Calculated properties

DFT-PBEsol run on HfB2, (11-20) film, about 8 Å thick finished: lattice constant a = 3.447 Å, lattice constant b = 5.416 Å, mean distance to the nearest neighbour = 1.996 Å, height between the outermost atoms = 6.385 Å
HSE06@PBE run on ordered Sn0.5Ge0.5Se [No. 36] finished: calculated band gap = 0.5 eV
DFT-PBEsol run on ordered Mg0.5Zn0.5Te(11-20) surface [No. 156], film 13.4 angstroms in thickness finished: ionization energy = 5.6 eV
HSE06@PBE run on B2 Hg3 O6 [No. 167] finished: calculated smallest direct gap = 3.754 eV
DFT-PBE run on ZrTaC2 [R-3m], Ti substituting for Ta, 1 in 7 finished: density of states within about 0.4 eV of the Fermi level = 0.277 states/eV per atom
DFT-PBE run on hexagonal ReB2 finished: volume = 9 Å³/atom; vs experimental value: volume = 9.08 Å³/atom (diffraction)
DFT-PBEsol run on Pd4 S1(0 0 1) surface [No. 114], film 8.3 angstroms in thickness finished: work function = 4.8 eV
DFT-PBE run on Ag1 Al5 Cu4 [No. 12] finished: density of states within about 0.4 eV of the Fermi level = 0.212 states/eV per atom
DFT (LDA) run on Ga3Al3As2Sb4 [P1], Sn substituting for Sb (site 2 of 4), 1 in 8 (remark: doubtful: it includes the strain energy of another functional's geometry) finished: substitution energy = 0.7 eV
DFT-PBE run on LiInSe2 [Pna21], (010) surface, 8.6 Å film finished: surface energy = 0.3 J/m2
DFT-PBEsol run on Ag1 Al1(11-20) surface [No. 187], film 8.8 angstroms in thickness finished: work function = 4.2 eV
DFT-r2SCAN run on Ba2SrTi3O9 [Pm], neutral Ba vacancy (site 1 of 2), 30-atom cell finished: net spin moment of the cell = 2 μB, largest spin moment on one atom = 0.235 μB